Calculated properties

TaNbZn6 (space group P4/mmm) / DFT-PBEsol / elastic tensor component C33: 225.5 GPa / elastic tensor component C44: 104.4 GPa / Poisson's ratio (Voigt–Reuss–Hill average): 0.257 / longitudinal sound velocity v_l (polycrystalline): 5.184 km s⁻¹ / transverse elastic wave velocity in the polycrystal: 2.963 km s⁻¹ / Debye temperature (elastic): 401.9 K
Mo₄C₃ (space group R3̄m, No. 166) / DFT-r2SCAN / elastic tensor component C33: 475.5 GPa / elastic tensor component C44: 88.54 GPa / Poisson's ratio (Voigt–Reuss–Hill average): 0.309 / longitudinal sound velocity v_l (polycrystalline): 7.083 km s⁻¹ / transverse elastic wave velocity in the polycrystal: 3.726 km s⁻¹ / Debye temperature (elastic): 550.7 K
CrMo₃C₂N₂ (space group P3m1, No. 156) / DFT-HSE06 / elastic tensor component C33: 889.4 GPa / elastic tensor component C44: 300.8 GPa / Poisson's ratio (Voigt–Reuss–Hill average): 0.212 / longitudinal sound velocity v_l (polycrystalline): 9.409 km s⁻¹ / transverse elastic wave velocity in the polycrystal: 5.690 km s⁻¹ / Debye temperature (elastic): 886.1 K
RuGe2 (space group I4/mcm) / DFT-r2SCAN / elastic tensor component C33: 294.5 GPa / elastic tensor component C44: 76.29 GPa / Poisson's ratio (Voigt–Reuss–Hill average): 0.296 / longitudinal sound velocity v_l (polycrystalline): 5.576 km s⁻¹ / transverse elastic wave velocity in the polycrystal: 3.003 km s⁻¹ / Debye temperature (elastic): 400.2 K
CaInCl₃ (space group R3m, No. 160) / DFT-PBEsol / elastic tensor component C33: 27.47 GPa / elastic tensor component C44: 14.77 GPa / Poisson's ratio (Voigt–Reuss–Hill average): 0.307 / longitudinal sound velocity v_l (polycrystalline): 3.505 km s⁻¹ / transverse elastic wave velocity in the polycrystal: 1.849 km s⁻¹ / Debye temperature (elastic): 196.5 K
Ru₅Au (space group P4/mmm, No. 123) / DFT-PBEsol / elastic tensor component C33: 412.9 GPa / elastic tensor component C44: 163.9 GPa / Poisson's ratio (Voigt–Reuss–Hill average): 0.283 / longitudinal sound velocity v_l (polycrystalline): 5.942 km s⁻¹ / transverse elastic wave velocity in the polycrystal: 3.271 km s⁻¹ / Debye temperature (elastic): 450.6 K
AgCd₂AlSe₄ (space group I4̄2m, No. 121) / DFT-HSE06 / elastic tensor component C33: 64.85 GPa / elastic tensor component C44: 24.86 GPa / Poisson's ratio (Voigt–Reuss–Hill average): 0.350 / longitudinal sound velocity v_l (polycrystalline): 3.837 km s⁻¹ / transverse elastic wave velocity in the polycrystal: 1.844 km s⁻¹ / Debye temperature (elastic): 206.1 K
Cd₂MgSSe₂ (space group P3̄m1, No. 164) / DFT-r2SCAN / elastic tensor component C33: 123.6 GPa / elastic tensor component C44: 37.52 GPa / Poisson's ratio (Voigt–Reuss–Hill average): 0.276 / longitudinal sound velocity v_l (polycrystalline): 4.659 km s⁻¹ / transverse elastic wave velocity in the polycrystal: 2.592 km s⁻¹ / Debye temperature (elastic): 309.9 K
MgZn₃SSe₃ (space group P3m1, No. 156) / SG4 / elastic tensor component C33: 116.5 GPa / elastic tensor component C44: 16.75 GPa / Poisson's ratio (Voigt–Reuss–Hill average): 0.341 / longitudinal sound velocity v_l (polycrystalline): 4.520 km s⁻¹ / transverse elastic wave velocity in the polycrystal: 2.218 km s⁻¹ / Debye temperature (elastic): 263.0 K
Ti₂Cu₂GeSiSb₂ (space group P4̄m2, No. 115), constrained to the Zr₂Cu₂GeSiSb₂ lattice / DFT-r2SCAN / elastic tensor component C33: 87.82 GPa / elastic tensor component C44: 37.51 GPa / Poisson's ratio (Voigt–Reuss–Hill average): 0.270 / longitudinal sound velocity v_l (polycrystalline): 4.302 km s⁻¹ / transverse elastic wave velocity in the polycrystal: 2.415 km s⁻¹ / Debye temperature (elastic): 302.3 K
tetragonal BiOI (space group P4/nmm) / rVV10 / elastic tensor component C33: 33.07 GPa / elastic tensor component C44: 13.11 GPa / Poisson's ratio (Voigt–Reuss–Hill average): 0.266
Ba₂CoNaN (space group P4/mmm, No. 123) / DFT-PBEsol / elastic tensor component C33: 205.4 GPa / elastic tensor component C44: 18.85 GPa / Poisson's ratio (Voigt–Reuss–Hill average): 0.273 / longitudinal sound velocity v_l (polycrystalline): 3.971 km s⁻¹ / transverse elastic wave velocity in the polycrystal: 2.220 km s⁻¹ / Debye temperature (elastic): 254.5 K
Zr₃TiC₂Sn₂ (space group P3m1, No. 156) / DFT-HSE06 / elastic tensor component C33: 254.2 GPa / elastic tensor component C44: 102.9 GPa / Poisson's ratio (Voigt–Reuss–Hill average): 0.239 / longitudinal sound velocity v_l (polycrystalline): 6.059 km s⁻¹ / transverse elastic wave velocity in the polycrystal: 3.550 km s⁻¹ / Debye temperature (elastic): 455.3 K
KScSSe (space group R3m, No. 160) / DFT-r2SCAN / elastic tensor component C33: 87.79 GPa / elastic tensor component C44: 31.19 GPa / Poisson's ratio (Voigt–Reuss–Hill average): 0.235 / longitudinal sound velocity v_l (polycrystalline): 5.267 km s⁻¹ / transverse elastic wave velocity in the polycrystal: 3.100 km s⁻¹ / Debye temperature (elastic): 351.8 K
CO₂ (space group P4₂/mnm, No. 136), under 1.5 GPa pressure / rVV10 / elastic tensor component C33: 28.89 GPa / elastic tensor component C44: 12.90 GPa / Poisson's ratio (Voigt–Reuss–Hill average): 0.339; vs measured: CO2 (Pa-3) at ambient pressure: Poisson's ratio = 0.26 (80 K)
ZnAl2SiN4 (space group I-42m) / optPBE-vdW / elastic tensor component C33: 280.6 GPa / elastic tensor component C44: 174.5 GPa / Poisson's ratio (Voigt–Reuss–Hill average): 0.241 / longitudinal sound velocity v_l (polycrystalline): 9.446 km s⁻¹ / transverse elastic wave velocity in the polycrystal: 5.514 km s⁻¹ / Debye temperature (elastic): 828.0 K
K₂TeI₆ (space group R3̄, No. 148) / HSE06+D3 / elastic tensor component C33: 12.31 GPa / elastic tensor component C44: 4.11 GPa / Poisson's ratio (Voigt–Reuss–Hill average): 0.333
MgYRh₂Ge₂ (space group P3̄m1, No. 164) / DFT-r2SCAN / elastic tensor component C33: 168.2 GPa / elastic tensor component C44: 57.66 GPa / Poisson's ratio (Voigt–Reuss–Hill average): 0.286 / longitudinal sound velocity v_l (polycrystalline): 5.124 km s⁻¹ / transverse elastic wave velocity in the polycrystal: 2.806 km s⁻¹ / Debye temperature (elastic): 359.2 K
Mo₃Ga₂ (space group P4/mbm, No. 127) / DFT-PBEsol / elastic tensor component C33: 310.9 GPa / elastic tensor component C44: 147.7 GPa / Poisson's ratio (Voigt–Reuss–Hill average): 0.303 / longitudinal sound velocity v_l (polycrystalline): 6.085 km s⁻¹ / transverse elastic wave velocity in the polycrystal: 3.236 km s⁻¹ / Debye temperature (elastic): 437.4 K
In₂CN₂O₂ (space group P3̄m1, No. 164) / DFT-r2SCAN / elastic tensor component C33: 231.7 GPa / elastic tensor component C44: 12.77 GPa / Poisson's ratio (Voigt–Reuss–Hill average): 0.431 / longitudinal sound velocity v_l (polycrystalline): 5.551 km s⁻¹ / transverse elastic wave velocity in the polycrystal: 1.931 km s⁻¹ / Debye temperature (elastic): 281.3 K
Zr2Te (space group P63/mmc) / DFT-HSE06 / elastic tensor component C33: 227.9 GPa / elastic tensor component C44: 79.03 GPa / Poisson's ratio (Voigt–Reuss–Hill average): 0.256 / longitudinal sound velocity v_l (polycrystalline): 5.047 km s⁻¹ / transverse elastic wave velocity in the polycrystal: 2.892 km s⁻¹ / Debye temperature (elastic): 331.1 K
NbNi₇ (space group P6̄m2, No. 187) / DFT-r2SCAN / elastic tensor component C33: 396.2 GPa / elastic tensor component C44: 65.84 GPa / Poisson's ratio (Voigt–Reuss–Hill average): 0.338 / longitudinal sound velocity v_l (polycrystalline): 6.005 km s⁻¹ / transverse elastic wave velocity in the polycrystal: 2.969 km s⁻¹ / Debye temperature (elastic): 442.9 K
BeCP₂ (space group I4̄2d, No. 122) / DFT-r2SCAN / elastic tensor component C33: 168.4 GPa / elastic tensor component C44: 17.73 GPa / Poisson's ratio (Voigt–Reuss–Hill average): 0.307 / longitudinal sound velocity v_l (polycrystalline): 6.299 km s⁻¹ / transverse elastic wave velocity in the polycrystal: 3.322 km s⁻¹ / Debye temperature (elastic): 412.4 K
CoWAs₂ (space group P6₃/mmc, No. 194) / HSE12s / elastic tensor component C33: 276.6 GPa / elastic tensor component C44: 165.4 GPa / Poisson's ratio (Voigt–Reuss–Hill average): 0.255 / longitudinal sound velocity v_l (polycrystalline): 5.469 km s⁻¹ / transverse elastic wave velocity in the polycrystal: 3.135 km s⁻¹ / Debye temperature (elastic): 424.1 K